Calculated properties

Compound & Space group & Case & experiment & Functional & Remark & Result \\
\hline
monoclinic NiRuSi2(100) surface & P2_1, #4 & film thickness 13.7 Å & - & optB88-vdW & - & work function 4.40 eV \\
AlTa3C2 MAX phase & - & Cd substituting for Al (Cd_Al), dopant: Cd, 16.7% & - & r2SCAN & - & lattice constant a 3.099 Å; lattice constant c 19.31 Å; mean distance from the doped site to its 12 nearest neighbours 3.015 Å; change in volume per atom 1.097 % \\
tetragonal HgTeWO6 & P-42_1m, #113 & - & - & PET-OMAD-S (machine-learned potential) & - & elastic constant C44 9.51 GPa \\
ZnTe & - & (110) film, roughly 9 angstroms thick & - & HSE06@PBE & - & calculated band gap 2.53 eV \\
tetragonal CoFeMn & I4mm, #107 & - & - & MACE-MPA-0 (machine-learned potential) & - & energy of formation 0.02 eV/atom \\
Si3C2Ge & Imm2 & (100) surface, 8.0 Å film & - & r2SCAN & - & ionization energy 5.37 eV \\
cubic Au(110) surface & Fm-3m, #225 & film thickness 8.7 Å & work function = 5.2 eV (fcc, single crystal, (110) face) & PBEsol & - & work function 5.08 eV \\
rhombohedral Ga2In2AsP3 & R3m, #160 & neutral As-site vacancy (V_As), 32 atoms per supercell, pure elements as reference & - & MACE-MPA-0 (machine-learned potential) & - & defect formation energy 1.28 eV \\
monoclinic ordered GaP0.25As0.75(010) surface & Cm, #8 & film thickness 4.0 Å & - & MS2 & doubtful: it includes the strain energy of another functional's geometry & surface energy 0.59 J/m2 \\
Al2AsSb & R3m & neutral Al vacancy (next to 1 As and 3 Sb), 28-atom cell & - & rSCAN & - & largest spin moment on one atom 0.105 μB \\
zinc-blende InSb & F-43m & - & volume = 34.12 Å³/atom (diffraction) & MACE-MPA-0 (machine-learned potential) & - & volume 36.1 Å³/atom \\
SiGe & C2/m & (100) surface, 12.8 Å film, hydrogen-capped & - & PBE0@PBE & - & calculated smallest direct gap 2.181 eV \\
orthorhombic W3Nb & Cmmm, #65 & - & - & PET-OMat-S (machine-learned potential) & - & bulk modulus 262 GPa \\
HfNbCN & P-6m2 & B substituting for C, 1 in 8 & - & r2SCAN & doubtful: it includes the strain energy of another functional's geometry & substitution energy 0.87 eV \\
Mg3SeTe2 & I-4m2 & neutral Mg vacancy (next to 2 Se and 2 Te), 30-atom cell, from the pure elements & - & r2SCAN & - & defect formation energy 4.59 eV \\
monoclinic Sb2AsS2 & C2/m, #12 & neutral antisite Sb on the As sublattice (Sb_As), 30 atoms per supercell, pure elements as reference & - & r2SCAN & - & defect formation energy 0.16 eV \\